First-principles data

Au5Os4 (space group I4/mmm)
functional: r²SCAN+rVV10
density of states within about 0.2 eV of the Fermi level: 0.771 states/eV per atom

BiCuRb5As (space group R3m)
functional: SevenNet-l3i5 (machine-learned potential)
elastic constant C44: 0.94 GPa
Poisson's ratio (Hill average): 0.424
longitudinal speed of sound in a polycrystal: 2.060 km/s
transverse speed of sound in a polycrystal: 0.747 km/s
elastic Debye temperature: 73.98 K

Ni4Nb (space group R-3m)
functional: PBEsol+DMFT
largest lasting moment of a d shell in the paramagnet: 0.331 μB
largest instantaneous moment of a d shell: 1.722 μB
mass enhancement of the quasiparticles: 2.167

SnSrS3 (space group Cmcm)
functional: DFT-r2SCAN
energy of formation: -1.27 eV per atom

Ce3CaSe4 (space group Cmmm)
functional: DFT-HSE06
density of states within about 0.2 eV of the Fermi level: 0.393 states/eV per atom
spin polarisation near the Fermi level: 2.90 %
largest spin moment on one atom: 1.033 μB

Co3Pd4Ni (space group Pmm2), -0.5% uniaxial strain along [010]
functional: HSE12s
net moment: 1.15 μB per atom

Ge3SeTe2 (space group I4/mmm)
functional: DFT-PBEsol
remark: without LO-TO splitting
top optical phonon: 125 cm⁻¹

ZnCdSeTe (space group Pmm2)
functional: PBEsol+D3(BJ)+U
shear modulus (Hill average): 18.90 GPa
Young's modulus (Hill average): 50.99 GPa
Poisson's ratio (Hill average): 0.349
longitudinal speed of sound in a polycrystal: 3.688 km/s
transverse speed of sound in a polycrystal: 1.776 km/s

HfSc2SrO6 (space group P4/mmm)
functional: MACE-MPA-0 (machine-learned potential)
volume: 12.9 Å³ per atom

Au7Si (space group Fm-3m)
functional: PET-OMat-S (machine-learned potential)
energy of formation: 0.08 eV per atom

Na4KBr5 (space group Immm)
functional: DFT-r2SCAN
hole mass (harmonic mean over directions): 1.165 m_e

Sn2Ag2Ca3Sb4 (space group P-3m1)
functional: DFT-HSE06
density of states within about 0.4 eV of the Fermi level: 0.105 states/eV per atom

GaCuMg2Se4 (space group C2)
functional: DFT-r2SCAN
volume: 24.0 Å³ per atom

NbTiLaO6 (space group P-31c)
functional: DFT-HSE06
theoretical band gap: 5.11 eV

Ga4AlP2As3 (space group Imm2), +1.2% biaxial strain in the (010) plane
functional: DFT-r2SCAN
hole mass (harmonic mean over directions): 0.199 m_e
median energy of the optical transitions: 4.599 eV
energy relative to the unstrained cell: 3.189 meV/atom
mean in-plane stress, positive in tension: 2.021 GPa

Bi2Hg3S2Cl8 (space group C2/m), ε_biax = -0.8% in the (100) plane
functional: PET-MAD-S 1.6+D3(BJ) (machine-learned potential)
volume: 26.4 Å³ per atom
experiment: unstrained Bi2Hg3S2Cl8 (C2/m): volume = 26.40 Å³/atom (293 K, diffraction)

Hg4CaSr5 (space group P4/mmm)
functional: PET-OMat-S (machine-learned potential)
bulk modulus: 22 GPa

Ni3CoLa4O10 (space group P-1)
functional: DFT-HSE06
net moment: 0.28 μB per atom

TiCr2MnSe6 (space group R3)
functional: PET-OMat-S (machine-learned potential)
energy of formation: -0.64 eV per atom

InLaCs2I6 (space group P4/mmm)
functional: DFT-PBEsol
energy of formation: -1.43 eV per atom

SnPt4S3Se7 (space group P3m1)
functional: GFN1-xTB (tight binding)
density of states within about 0.4 eV of the Fermi level: 0.436 states/eV per atom

Pd8WNb (space group P4/m)
functional: WC
remark: doubtful: it includes the strain energy of another functional's geometry
energy of formation: -0.25 eV per atom

Ni3Ag (space group I4/mmm)
functional: DFT-HSE06
remark: doubtful: the run may have ended in a false, metastable or unconverged electronic or spin state
density of states within about 0.2 eV of the Fermi level: 0.313 states/eV per atom
spin polarisation near the Fermi level: -26.20 %
largest spin moment on one atom: 0.927 μB

Ti6O (space group P-31m)
functional: DFT-HSE06
energy of formation: -0.86 eV per atom

Cu8PtMn2 (space group C2/m)
functional: TM
remark: not the ground state; doubtful: it includes the strain energy of another functional's geometry
energy of formation: 0.02 eV per atom

Mn2PtCo (space group I-4m2)
functional: DFT-HSE06
largest spin moment on one atom: 4.208 μB

UIr2Si2 (space group I4/mmm)
functional: HISS
net moment: 0.00 μB per atom

ZrHfSe2Te2 (space group P-3m1)
functional: rMS-RPBEl
density of states within about 0.2 eV of the Fermi level: 0.252 states/eV per atom

C10H16N4O4 (space group P21/c), 3 GPa
functional: r²SCAN+D3(BJ)
remark: without LO-TO splitting
top optical phonon: 3263 cm⁻¹

V2S3Se (space group P3m1)
functional: vdW-DF2
volume: 20.2 Å³ per atom

Al2In4Sb3As3 (space group P-4m2), ε_biax = +2.4% in the (001) plane
functional: DFT-HSE06
remark: doubtful
refractive index at 589 nm: 3.906
extinction coefficient at 589 nm: 0.905

Ni5Pd (space group P4/mmm), no spin
functional: DFT-HSE06
remark: doubtful: it includes the strain energy of another functional's geometry
energy relative to the ferromagnetic start: 401.9 meV per Ni atom